{"compound": "ZnLuAlTe4", "space_group": "I-4", "method": "DFT (PBEsol)", "calculated band gap [eV]": 1.6}
{"compound": "BaLaTi2O6", "space_group": "P4/mmm", "method": "rSCAN", "density of states within about 0.2 eV of the Fermi level [states/eV per atom]": 0.275}
{"compound": "SrB2PbS6", "space_group": "R-3", "method": "MACE-MPA-0 (machine-learned potential)", "energy of formation [eV per atom]": -0.6}
{"compound": "CdHg4Se2Te3", "space_group": "I-4m2", "method": "DFT (PBEsol)", "bulk modulus [GPa]": 45}
{"compound": "Sr2ReCdO6", "space_group": "Fm-3m", "method": "r²SCAN+D3(BJ)", "net moment [μB per atom]": 0.1}
{"compound": "Ag2CaI4", "space_group": "C2/m", "method": "PET-OMAD-S (machine-learned potential)", "shear modulus (Hill average) [GPa]": 4.94, "Young's modulus (Hill average) [GPa]": 13.40, "Poisson's ratio (Hill average)": 0.356, "longitudinal speed of sound in a polycrystal [km/s]": 2.080, "transverse speed of sound in a polycrystal [km/s]": 0.983, "elastic Debye temperature [K]": 100.2}
{"compound": "ordered Hf0.75Ti0.25RhSi", "space_group": "Cm", "method": "PET-OMAD-S (machine-learned potential)", "volume [Å³ per atom]": 15}
{"compound": "chalcopyrite MgSiN2", "space_group": "I-42d", "system": "-2.4% biaxial strain in the (001) plane", "method": "DFT (PBEsol)", "lattice constant a [Å]": 4.498, "lattice constant c [Å]": 8.289, "density [g/cm³]": 3.185, "mean distance to the nearest neighbour [Å]": 1.831, "shortest distance from Si to its first shell of neighbours [Å]": 1.751, "longest distance from Si to its first shell of neighbours [Å]": 1.751, "lab value": "unstrained MgSiN2 (Pna21): density = 3.12 g/cm³ (X-ray density, X-ray powder diffraction)"}
{"compound": "NbCu7", "space_group": "Fm-3m", "method": "WC", "volume [Å³ per atom]": 12}
{"compound": "Hf3Ir4Si4", "space_group": "Immm", "method": "SevenNet-l3i5 (machine-learned potential)", "shear modulus (Hill average) [GPa]": 49.98, "Young's modulus (Hill average) [GPa]": 139.8, "Poisson's ratio (Hill average)": 0.399, "longitudinal speed of sound in a polycrystal [km/s]": 4.676, "transverse speed of sound in a polycrystal [km/s]": 1.920, "elastic Debye temperature [K]": 258.0}
{"compound": "Pt5NiPdSi2", "space_group": "I-4m2", "system": "+0.5% biaxial strain in the (001) plane", "method": "DFT (PBEsol)", "volume [Å³ per atom]": 16}
{"compound": "MnP-type WP", "space_group": "Pnma", "system": "-0.75% uniaxial strain along [010]", "method": "DFT (r2SCAN)", "volume [Å³ per atom]": 14, "lab value": "unstrained WP (Pnma): volume = 14.39 Å³/atom (diffraction)"}
{"compound": "InAl2N2As", "space_group": "P3m1", "method": "vdW-DF2", "density of states within about 0.4 eV of the Fermi level [states/eV per atom]": 0.249}
{"compound": "Ti8Ge", "space_group": "I4/mmm", "system": "+1% uniaxial strain along [110]", "method": "DFT (r2SCAN)", "volume [Å³ per atom]": 17}
{"compound": "La2NiP", "space_group": "Pnma", "method": "DFT (r2SCAN)", "bulk modulus [GPa]": 67}
{"compound": "NbZrW2C4", "space_group": "P-1", "method": "MACE-MPA-0 (machine-learned potential)", "bulk modulus [GPa]": 352}
{"compound": "K2Se5", "space_group": "C2/m", "system": "at 2 GPa", "method": "hybrid DFT (HSE06)", "volume [Å³ per atom]": 27}
{"compound": "Sr2Pd2Ag", "space_group": "C2/c", "method": "PET-OMAD-S (machine-learned potential)", "elastic Debye temperature [K]": 210.3}
{"compound": "VMoSi3C5", "space_group": "P3m1", "method": "DFT (PBEsol)", "energy of formation [eV per atom]": 0.0}
{"compound": "Sr2AlNbO6", "space_group": "Fm-3m", "method": "M06-2X", "calculated smallest direct gap [eV]": 7.979}
{"compound": "Nb3TiB2Sn2", "space_group": "P3m1", "system": "on the lattice of Nb3TiC2Sn2", "method": "DFT (r2SCAN)", "mean distance to the nearest neighbour [Å]": 2.394, "mean distance from the B site to its 6 nearest neighbours [Å]": 2.228}
{"compound": "C12H18Cd2Cl4N6Te2", "space_group": "P-1", "method": "OFR2", "remark": "doubtful", "mean electron mass [electron masses]": 5.04}
{"compound": "AuAg2S2", "space_group": "C2/m", "method": "DFT (PBEsol)", "volume [Å³ per atom]": 21}
{"compound": "Bi2O2S", "space_group": "Pnnm", "system": "at 4.5 GPa", "method": "DFT (LDA)", "calculated band gap [eV]": 0.7}
{"compound": "ordered Ti2IrSi1.5Ge0.5", "space_group": "Imma", "method": "hybrid DFT (HSE06)", "remark": "doubtful: it includes the strain energy of another functional's geometry", "energy of formation [eV per atom]": -1.0}
{"compound": "SnPt3Te8", "space_group": "P2/m", "system": "-4.5% biaxial strain in the (010) plane", "method": "DFT (PBEsol)", "remark": "doubtful: it relaxed to a cell whose proportions differ from the given one's by over 8%", "calculated band gap [eV]": 0.0}
{"compound": "beta-O", "space_group": "R-3m", "system": "+2% biaxial strain in the (0001) plane, other dimensions held", "method": "HSEsol", "largest spin moment on one atom [μB]": 0.830}
{"compound": "FePtAgCu", "space_group": "I-4m2", "method": "MACE-MPA-0 (machine-learned potential)", "energy of formation [eV per atom]": 0.0}
{"compound": "LiGaSe2", "space_group": "Ibam", "method": "DFT (LDA)", "hole mass (harmonic mean over directions) [m_e]": 0.456}
{"compound": "orthorhombic perovskite SrMoO3", "space_group": "Imma", "method": "PBEsol+DMFT", "largest lasting moment of a d shell in the paramagnet [μB]": 0.487, "largest instantaneous moment of a d shell [μB]": 1.766, "mass enhancement of the quasiparticles": 1.508}
{"compound": "PtNi7", "space_group": "Cmmm", "method": "PET-OMat-S (machine-learned potential)", "energy of formation [eV per atom]": 0.0}
{"compound": "Fe2AlB2", "space_group": "Cmmm", "method": "DFT (r2SCAN)", "density of states within about 0.2 eV of the Fermi level [states/eV per atom]": 0.169, "spin polarisation near the Fermi level [%]": 31.22, "largest spin moment on one atom [μB]": 1.626, "lab value": "ordered moment = 1.22 μB (for Fe, 5 K, SQUID saturation magnetization per Fe atom)"}